LiNiO2 (lithium nickel oxide) [C2]
functional: r2SCAN+U
formation enthalpy: -1.50 eV atom⁻¹
expt.: LiNiO2 (R-3m): formation enthalpy = -593.2 kJ/mol (powder, 298 K, high-temperature oxide melt drop solution calorimetry)

LiOCN (lithium cyanate) [I-4]
functional: r2SCAN
formation enthalpy: -1.07 eV atom⁻¹

Na3RhH4 [I4/mmm]
functional: PBE0
formation enthalpy: -0.36 eV atom⁻¹

CuVBr4 [Cmcm]
functional: r2SCAN+U+rVV10
formation enthalpy: -0.78 eV atom⁻¹

CaCrO2 [P4/mmm]
functional: HSE06
formation enthalpy: -2.48 eV atom⁻¹

R-phase bismuth ferrite
functional: PBE
formation enthalpy: -1.21 eV atom⁻¹

LuNiSi2 [Cmcm]
functional: r2SCAN
formation enthalpy: -0.81 eV atom⁻¹

KMnH2F6 [P-1]
functional: r2SCAN+rVV10
formation enthalpy: -2.48 eV atom⁻¹

Bi2NbO5Cl [P4mm]
functional: r2SCAN+rVV10
formation enthalpy: -1.91 eV atom⁻¹

ZrInGeTe [P4/nmm]
functional: r2SCAN
formation enthalpy: -0.64 eV atom⁻¹

LiBa2(HF2)F4 [Amm2]
functional: r2SCAN+rVV10
formation enthalpy: -3.51 eV atom⁻¹

Cs2CuAuBr6 [I4/mmm]
functional: r2SCAN+rVV10
formation enthalpy: -1.08 eV atom⁻¹

LaCuSi [P63/mmc]
functional: PBEsol
formation enthalpy: -0.62 eV atom⁻¹

Na3Ni2(SO4)2F3 [Fmm2]
functional: r2SCAN
formation enthalpy: -1.95 eV atom⁻¹

Li3MnFe4O8 [P1]
functional: r2SCAN
formation enthalpy: -1.83 eV atom⁻¹

BaCa2Au2As2 [Immm], spin-restricted
functional: PBE
formation enthalpy: -0.94 eV atom⁻¹

BaAgAs [P63/mmc]
functional: r2SCAN
formation enthalpy: -0.95 eV atom⁻¹

SnGeS2 [P21/c]
functional: r2SCAN+rVV10
formation enthalpy: -0.40 eV atom⁻¹

CaSnSe2 [P4/mmm]
functional: r2SCAN+rVV10
formation enthalpy: -1.38 eV atom⁻¹

LiYSiO4 [Cmcm]
functional: r2SCAN
formation enthalpy: -3.20 eV atom⁻¹

NaCu6As3 [P31m]
functional: r2SCAN
formation enthalpy: -0.10 eV atom⁻¹

SrPt3Al4 [P4/mmm], spin-restricted
functional: r2SCAN
formation enthalpy: -1.02 eV atom⁻¹

Na2MnScO3F [R3m]
functional: r2SCAN+U
formation enthalpy: -2.81 eV atom⁻¹

clinopyroxene NaCrGe2O6
functional: r2SCAN
formation enthalpy: -2.04 eV atom⁻¹

Ta4GeB4C [R3m]
functional: r2SCAN
formation enthalpy: -0.63 eV atom⁻¹

MnSnO4 [I41md]
functional: r2SCAN
formation enthalpy: -1.87 eV atom⁻¹

CsRb2K2Br5 [Immm]
functional: r2SCAN+rVV10
formation enthalpy: -1.98 eV atom⁻¹

Nb2O5 (niobium pentoxide) [C2/m]
functional: r2SCAN
formation enthalpy: -2.86 eV atom⁻¹
expt.: Nb2O5 (phase not stated): formation enthalpy = -463.2 kcal/mol (298 K)

NiMnAl2O6 [R3]
functional: r2SCAN+U
formation enthalpy: -2.51 eV atom⁻¹

Cs2TiGa2As4 [P42/mcm]
functional: r2SCAN
formation enthalpy: -0.69 eV atom⁻¹

SrSe7O15 [Pm]
functional: r2SCAN+rVV10
formation enthalpy: -1.00 eV atom⁻¹

Zr2VH6 [I4/mmm]
functional: r2SCAN
formation enthalpy: -0.50 eV atom⁻¹